{"compound": "Sc2Sn", "space_group": "I4/mmm", "method": "PBEsol", "near-Fermi-level density of states (DOS, window half-width ≈ 0.2 eV) [states/eV per atom]": 1.695, "mean carrier speed at the Fermi energy [10⁵ m/s]": 2.210}
{"compound": "Pt1 Rh1 Si2 Ti2", "space_group": "P-6m2, #187", "system": "on the lattice of Ti2RhPtGa2", "method": "r²SCAN", "near-Fermi-level density of states (DOS, window half-width ≈ 0.2 eV) [states/eV per atom]": 0.594}
{"compound": "Ca3La2", "space_group": "R-3m", "method": "WC", "near-Fermi-level density of states (DOS, window half-width ≈ 0.2 eV) [states/eV per atom]": 1.433}
{"compound": "Ag1 Ba1 Ca2", "space_group": "P4/mmm, #123", "method": "HSE06", "near-Fermi-level density of states (DOS, window half-width ≈ 0.2 eV) [states/eV per atom]": 0.902, "mean carrier speed at the Fermi energy [10⁵ m/s]": 3.304, "Voigt–Reuss–Hill shear modulus [GPa]": 8.83, "Young's modulus E in the Hill approximation [GPa]": 22.58, "elastic stiffness c11 [GPa]": 37.66, "elastic stiffness c12 [GPa]": 2.38}
{"compound": "β-ErH2", "space_group": "Fm-3m, #225", "system": "+2% biaxial strain in the (110) plane", "method": "HSE06", "near-Fermi-level density of states (DOS, window half-width ≈ 0.2 eV) [states/eV per atom]": 0.181, "spin polarization around the Fermi energy [%]": -6.03, "largest single-site spin moment (m_max) [Bohr magnetons]": 2.974, "lab value": "unstrained ErH2 (Fm-3m): ordered moment = 2.75 μB (powder, for Er, 166Er Mössbauer hyperfine field)"}
{"compound": "C2 N2 Nb1 W3", "space_group": "Pmm2, #25", "method": "r²SCAN", "near-Fermi-level density of states (DOS, window half-width ≈ 0.2 eV) [states/eV per atom]": 0.255}
{"compound": "Fe4 Hf1 Pd1", "space_group": "F-43m, #216", "method": "PBEsol", "near-Fermi-level density of states (DOS, window half-width ≈ 0.2 eV) [states/eV per atom]": 0.972, "spin polarization around the Fermi energy [%]": -18.71, "Voigt–Reuss–Hill shear modulus [GPa]": 100.9, "Young's modulus E in the Hill approximation [GPa]": 258.3, "elastic stiffness c11 [GPa]": 304.5, "elastic stiffness c12 [GPa]": 141.3}
{"compound": "In2PdNi", "space_group": "P4/mmm", "system": "on the lattice of Mg2PdNi", "method": "r²SCAN", "near-Fermi-level density of states (DOS, window half-width ≈ 0.2 eV) [states/eV per atom]": 0.359, "mean carrier speed at the Fermi energy [10⁵ m/s]": 8.455, "largest single-site spin moment (m_max) [Bohr magnetons]": 0.000}
{"compound": "Ta2W2MoN5", "space_group": "P3m1", "method": "LDA", "near-Fermi-level density of states (DOS, window half-width ≈ 0.2 eV) [states/eV per atom]": 0.400}
{"compound": "Al1 Ir1 Ta1", "space_group": "I4mm, #107", "method": "HSE03", "near-Fermi-level density of states (DOS, window half-width ≈ 0.2 eV) [states/eV per atom]": 0.484, "mean carrier speed at the Fermi energy [10⁵ m/s]": 4.927}
{"compound": "Cu5 Ta1", "space_group": "Cmmm, #65", "method": "WC", "near-Fermi-level density of states (DOS, window half-width ≈ 0.2 eV) [states/eV per atom]": 0.607}
{"compound": "Cu1 Mn1 P2 Sr1", "space_group": "I-4m2, #119", "method": "r²SCAN", "remark": "not the ground state", "near-Fermi-level density of states (DOS, window half-width ≈ 0.2 eV) [states/eV per atom]": 0.246, "spin polarization around the Fermi energy [%]": 90.14, "largest single-site spin moment (m_max) [Bohr magnetons]": 3.719}
{"compound": "Al3 Cu1 Sn2 Y3", "space_group": "P-62m, #189", "method": "MS-B86bl", "near-Fermi-level density of states (DOS, window half-width ≈ 0.2 eV) [states/eV per atom]": 0.460}
{"compound": "Ca2 La1 Ru1 Sr1", "space_group": "P4/mmm, #123", "method": "r²SCAN", "near-Fermi-level density of states (DOS, window half-width ≈ 0.2 eV) [states/eV per atom]": 0.842, "Drude plasma energy ħω_p averaged over directions [eV]": 2.772, "in-plane Drude plasma frequency [eV]": 2.635, "ħω_p,c [eV]": 3.029, "mean ρ0 × λ over crystal directions [10⁻¹⁶ Ω m²]": 24.56, "basal-plane resistivity scaling figure of merit (ρ0λ) [10⁻¹⁶ Ω m²]": 24.89}
{"compound": "Ir2 Y3 Zn1", "space_group": "P4/mmm, #123", "system": "on the lattice of Y3Ir2Au", "method": "r²SCAN", "remark": "doubtful", "near-Fermi-level density of states (DOS, window half-width ≈ 0.2 eV) [states/eV per atom]": 0.456}
{"compound": "AgCoP", "space_group": "P4/nmm", "method": "SOGGA", "near-Fermi-level density of states (DOS, window half-width ≈ 0.2 eV) [states/eV per atom]": 0.801, "spin polarization around the Fermi energy [%]": 15.05, "largest single-site spin moment (m_max) [Bohr magnetons]": 0.373}
{"compound": "BaMgCu2", "space_group": "R-3m", "method": "r2SCAN+SOC", "near-Fermi-level density of states (DOS, window half-width ≈ 0.2 eV) [states/eV per atom]": 0.549, "mean carrier speed at the Fermi energy [10⁵ m/s]": 5.581}
{"compound": "YMnSi", "space_group": "P4/nmm", "system": "on the lattice of LaMnSi", "method": "r2SCAN+D3(BJ)", "near-Fermi-level density of states (DOS, window half-width ≈ 0.2 eV) [states/eV per atom]": 0.531, "spin polarization around the Fermi energy [%]": -72.47, "largest single-site spin moment (m_max) [Bohr magnetons]": 2.604}
{"compound": "Br1 H1 I1 In1", "space_group": "R3m, #160", "method": "rev-vdW-DF2", "near-Fermi-level density of states (DOS, window half-width ≈ 0.2 eV) [states/eV per atom]": 0.552, "mean carrier speed at the Fermi energy [10⁵ m/s]": 3.662}
{"compound": "Cu1 Ge1 Hf1 Si1", "space_group": "P4/nmm, #129", "method": "HSE06", "near-Fermi-level density of states (DOS, window half-width ≈ 0.2 eV) [states/eV per atom]": 0.309, "Voigt–Reuss–Hill shear modulus [GPa]": 86.45, "Young's modulus E in the Hill approximation [GPa]": 213.3, "elastic stiffness c11 [GPa]": 228.0, "elastic stiffness c12 [GPa]": 92.19, "elastic stiffness c13 [GPa]": 91.97}
{"compound": "TaNbCo3Cu", "space_group": "R3m", "method": "vdW-DF2", "near-Fermi-level density of states (DOS, window half-width ≈ 0.2 eV) [states/eV per atom]": 1.390}
{"compound": "Ag1 Sn1 Sr1 Zn2", "space_group": "Imm2, #44", "method": "HSE06", "near-Fermi-level density of states (DOS, window half-width ≈ 0.2 eV) [states/eV per atom]": 0.402}
{"compound": "B1 W2", "space_group": "I4/mcm, #140", "system": "+0.75% biaxial strain in the (110) plane", "method": "OFR2", "near-Fermi-level density of states (DOS, window half-width ≈ 0.2 eV) [states/eV per atom]": 0.559, "strain-induced change in total energy [meV/atom]": 2.378, "average in-plane normal stress (+ tensile, − compressive) [GPa]": 4.519}
{"compound": "Ta2 W5", "space_group": "R-3m, #166", "method": "WC", "near-Fermi-level density of states (DOS, window half-width ≈ 0.2 eV) [states/eV per atom]": 0.387}